[r2SCAN meta-GGA] Al3AsP2 (Imm2), +1.6% biaxial strain in the (001) plane: volume = 21.6 Å³ per atom
[DFT (PBEsol)] AgEuFSe (P4/nmm), +2% uniaxial strain along [110]: volume = 18.9 Å³ per atom [measured: unstrained AgEuFSe (P4/nmm): volume = 19.89 Å³/atom (293 K, diffraction)]
[MS-PBEl] Br8CaRa2Sr (C2/m), +3% uniaxial strain along [010]: volume = 38.2 Å³ per atom
[WC] La3OSc (Pm-3m): volume = 25.6 Å³ per atom
[EAM (force field)] Al3CoTi2 (R-3m) (remark: doubtful: it relaxed to a cell whose proportions differ from the given one's by over 8%): volume = 16.0 Å³ per atom
[EAM (force field)] face-centered cubic Au, -1.5% uniaxial strain along [001]: volume = 16.8 Å³ per atom [measured: unstrained Au (Fm-3m): volume = 16.88 Å³/atom (293 K, diffraction)]
[r2SCAN meta-GGA] Br2ClK3 (P-3m1), at 1 GPa: volume = 32.6 Å³ per atom
[HSE06 hybrid DFT] Rb2LiLuF6 (Fm-3m): volume = 15.7 Å³ per atom
[DFT (PBEsol)] CdLa3O (Pm-3m): volume = 25.1 Å³ per atom
[OFR2] AsSbSeY3 (C2): volume = 25.4 Å³ per atom
[r2SCAN+SOC] GeSiW6 (Pm-3): volume = 15.1 Å³ per atom
[PET-OMAD-S (machine-learned potential)] NiCu2 (I4/mmm), -0.8% uniaxial strain along [110]: volume = 10.9 Å³ per atom
[PET-OMat-S (machine-learned potential)] Hf3Sc2Zn (P4/mmm): volume = 21.5 Å³ per atom
[r2SCAN meta-GGA] NOP (Cc), +3% biaxial strain in the (001) plane: volume = 13.0 Å³ per atom
[HSE12s] CMo2Nb (Cmcm): volume = 13.0 Å³ per atom
[TM] AcRb2S3TeY (Pm): volume = 31.9 Å³ per atom